| formula | symmetry | system | theory | remark | result | measured |
|---|---|---|---|---|---|---|
| FeAl | Pm-3m, no. 221 | (110)-plane biaxial strain: +2%, cell clamped out of plane | DFT-PBEsol | - | average nearest-neighbor distance 2.480 Å; shortest Al–neighbor distance in the first coordination shell 2.480 Å; longest Al–X distance (X = first-shell neighbor) 2.513 Å | - |
| MgSiO3 | R3c | -2.4% uniaxial strain along [1-100] | DFT-r2SCAN | - | cell volume per atom 8.3 Å³ per atom | unstrained MgSiO3 (Pbca): volume = 10.42 Å³/atom (diffraction) |
| SrPbHf2S6 | Amm2 | - | PW91 | doubtful: it includes the strain energy of another functional's geometry | formation enthalpy -1.44 eV atom⁻¹ | - |
| Pb4Mg4S7Se | Cm, no. 8 | - | DFT-PBEsol | - | shortest Mg–neighbor distance in the first coordination shell 2.439 Å; longest Mg–X distance (X = first-shell neighbor) 2.641 Å | - |
| TaNbC | P-3m1, no. 164 | ε_biax = -1.5% in the (11-20) plane | PET-OMat-S (machine-learned potential) | without LO-TO splitting | highest phonon wavenumber at q = 0 (without LO–TO splitting) 646 cm^-1 | - |
| CdS | P63mc, no. 186 | under 1.5 GPa pressure | DFT-PBE | - | me* 0.12 mₑ | CdS (hexagonal, P63mc) at ambient pressure: electron mass = 0.21 m_e |
| 21R-SiC | - | (0001)-plane biaxial strain: +1.6%, cell clamped out of plane | DFT-PBE | - | reciprocal of the direction-averaged inverse hole effective mass 0.500 mₑ; strain energy 9.399 meV atom⁻¹; average in-plane normal stress (+ tensile, − compressive) 8.745 GPa | unstrained SiC (4H, P63mc): hole mass = 1 m_e (300 K) |
| ZnS | P63mc, no. 186 | (0001)-plane biaxial strain: +3%, cell clamped out of plane | DFT-PBEsol | - | average nearest-neighbor distance 2.349 Å; shortest S–neighbor distance in the first coordination shell 2.347 Å; longest S–X distance (X = first-shell neighbor) 2.374 Å | - |
| TaNb2WO8 | P-1, no. 2 | - | DFT-PBEsol | - | calculated energy gap 0.00 eV | - |
| LuSF | R-3m, no. 166 | - | HSE06@PBE | - | calculated energy gap 3.41 eV | - |
| W3Mo5N8 | P3m1 | +1% biaxial strain in the (0001) plane | PET-OMat-S (machine-learned potential) | - | cell volume per atom 10.3 Å³ per atom | - |
| PbCdSSe | R3m | - | DFT (LDA) | - | me* 0.21 mₑ | - |